Computed values

When Ba<sub>2</sub>Sb<sub>2</sub>O<sub>2</sub>Se<sub>3</sub> (C2/m) is calculated with r2SCAN+rVV10, the formation energy from the elements is -1.71 eV/atom.

We ran r2SCAN+rVV10 on Al<sub>2</sub>HgTe<sub>4</sub> (I-4) and found that its formation energy from the elements is -0.46 eV/atom.

We ran r²SCAN on NbBa<sub>3</sub>O<sub>6</sub> (P1) and found that its formation energy from the elements is -2.86 eV/atom.

We ran r²SCAN on Mg<sub>2</sub>CaAs<sub>2</sub> (P-3m1) and found that its formation energy from the elements is -1.14 eV/atom.

We ran r²SCAN on ordered Mg<sub>0.5</sub>Cd<sub>0.5</sub>S (R3m) and found that its formation energy from the elements is -1.22 eV/atom.

When WLiNa<sub>3</sub>O<sub>5</sub> (P-1) is calculated with r²SCAN, the formation energy from the elements is -2.23 eV/atom.

When berthierite (FeSb<sub>2</sub>S<sub>4</sub>) is calculated with r²SCAN, the formation energy from the elements is -0.34 eV/atom. In the lab, FeSb2S4 (Pnma) shows a formation enthalpy of -256.2 kJ/mol (298.15 K, critical compilation of equilibrium and calorimetric data).

When CaGa2S4 (Cccm) is calculated with r²SCAN, the formation energy from the elements is -1.30 eV/atom.

When Tl<sub>2</sub>Pd<sub>3</sub>Se<sub>2</sub> (R-3m) is calculated with r²SCAN, the formation energy from the elements is -0.40 eV/atom.

When U<sub>3</sub>NiO<sub>10</sub> (P-1) is calculated with r2SCAN+U, the formation energy from the elements is -2.90 eV/atom.

We ran r²SCAN on Ca<sub>2</sub>SrF<sub>6</sub> (I4/mmm) and found that its formation energy from the elements is -4.23 eV/atom.

When Bi<sub>2</sub>Mn<sub>3</sub>Sr<sub>2</sub>O<sub>2</sub> (I4/mmm) is calculated with r²SCAN, the formation energy from the elements is -1.37 eV/atom.

When NpOI (P4/nmm) is calculated with r2SCAN+rVV10, the formation energy from the elements is -2.70 eV/atom.

We ran r²SCAN on CuBSeS (I2<sub>1</sub>2<sub>1</sub>2<sub>1</sub>) and found that its formation energy from the elements is -0.31 eV/atom.

When manganese titanate-I is calculated with r2SCAN+U, the formation energy from the elements is -2.84 eV/atom. As measured, it has a formation enthalpy of -1358.6 kJ/mol (pyrophanite, 298.15 K).

We ran r²SCAN on cotunnite-type calcium hydride and found that its formation energy from the elements is -0.67 eV/atom. Experimentally, it has a formation enthalpy of -195 kJ/mol, or -0.674 eV/atom (single crystal, 298 K).

When Cr<sub>2</sub>MnO<sub>8</sub> (P-3) is calculated with r2SCAN+U+rVV10, the formation energy from the elements is -1.54 eV/atom.

When CrBiO<sub>4</sub>F (C2/m) is calculated with r²SCAN, the formation energy from the elements is -1.86 eV/atom.

When melilite-type Be<sub>2</sub>Y<sub>2</sub>SiO<sub>7</sub> is calculated with r²SCAN, the formation energy from the elements is -3.45 eV/atom.

We ran r2SCAN+rVV10 on silver(II) nitrate (C2/c) and found that its formation energy from the elements is -0.25 eV/atom.

We ran r²SCAN on LaBa<sub>2</sub>SbO<sub>6</sub> (Pn-3) and found that its formation energy from the elements is -2.86 eV/atom.

When lead hexafluorozirconate (Cmme) is calculated with r²SCAN, the formation energy from the elements is -3.53 eV/atom.

We ran r²SCAN on BiLuO<sub>4</sub> (C2/c) and found that its formation energy from the elements is -2.18 eV/atom.

We ran r²SCAN on In<sub>4</sub>Sb<sub>2</sub>S<sub>9</sub> (P-3c1) and found that its formation energy from the elements is -0.54 eV/atom.

We ran r²SCAN on Ag<sub>2</sub>SrO<sub>4</sub> (I4<sub>1</sub>/a) and found that its formation energy from the elements is -1.11 eV/atom.

We ran r²SCAN on Li10B14O25Cl2 (F23) and found that its formation energy from the elements is -2.56 eV/atom.

When RhLaTeO<sub>6</sub> (P-31c) is calculated with r²SCAN, the formation energy from the elements is -1.91 eV/atom.

When MgMn2O8 (P-3m1) is calculated with r2SCAN+rVV10, the formation energy from the elements is -1.50 eV/atom.

We ran r²SCAN on Ga<sub>2</sub>SrB<sub>2</sub>O<sub>7</sub> (Cmcm) and found that its formation energy from the elements is -2.57 eV/atom.

When PrLuO3 (Pnma) is calculated with r²SCAN, the formation energy from the elements is -3.71 eV/atom.

We ran r²SCAN on RhBaTeO<sub>6</sub> (P312) and found that its formation energy from the elements is -1.61 eV/atom.

We ran r2SCAN+U on FeSnB<sub>2</sub>O<sub>6</sub> (P-1) and found that its formation energy from the elements is -2.26 eV/atom.